{"compound": "ScAlN2", "space_group": "R3m", "system": "+1% biaxial strain parallel to (0001)", "method": "r²SCAN", "remark": "without LO-TO splitting", "top optical phonon [cm-1]": 699}
{"compound": "W2PtPd3", "space_group": "Pmm2", "method": "PET-MAD-S 1.6 (machine-learned potential)", "remark": "without LO-TO splitting", "top optical phonon [cm-1]": 222}
{"compound": "PbBrI", "space_group": "P2_1/m", "system": "+2% biaxial strain parallel to (100)", "method": "r²SCAN+rVV10", "remark": "without LO-TO splitting", "top optical phonon [cm-1]": 118}
{"compound": "Ti2NbAl3", "space_group": "Cmmm", "method": "HSE06", "remark": "without LO-TO splitting", "top optical phonon [cm-1]": 325}
{"compound": "KCaSb", "space_group": "P4/nmm", "method": "PET-MAD-S 1.6 (machine-learned potential)", "remark": "without LO-TO splitting", "top optical phonon [cm-1]": 204}
{"compound": "K3RbAg2Sb2", "space_group": "Pm", "method": "PBEsol", "remark": "without LO-TO splitting", "top optical phonon [cm-1]": 196}
{"compound": "AgGaCl3Br", "space_group": "P1", "system": "+2% uniaxial strain along [100], other dimensions held", "method": "r²SCAN", "remark": "without LO-TO splitting", "top optical phonon [cm-1]": 358}
{"compound": "LiMgPdSn-type VFeCoSi", "method": "BEEF-vdW", "remark": "without LO-TO splitting", "top optical phonon [cm-1]": 334}
{"compound": "Cu2ZnPbS4", "space_group": "I-42m", "method": "HSE06", "remark": "without LO-TO splitting", "top optical phonon [cm-1]": 326}
{"compound": "layered LiCoO2", "space_group": "R-3m", "method": "r²SCAN", "remark": "without LO-TO splitting", "top optical phonon [cm-1]": 609, "measured": "highest zone-centre phonon = 594 cm⁻¹ (powder, Raman mapping)"}
{"compound": "CV2", "space_group": "P-3m1", "system": "uniaxial strain ∥ [0001]: +3%", "method": "r²SCAN", "remark": "without LO-TO splitting", "top optical phonon [cm-1]": 676}
{"compound": "PdPbF6", "space_group": "R-3", "method": "PBEsol", "remark": "without LO-TO splitting", "top optical phonon [cm-1]": 546}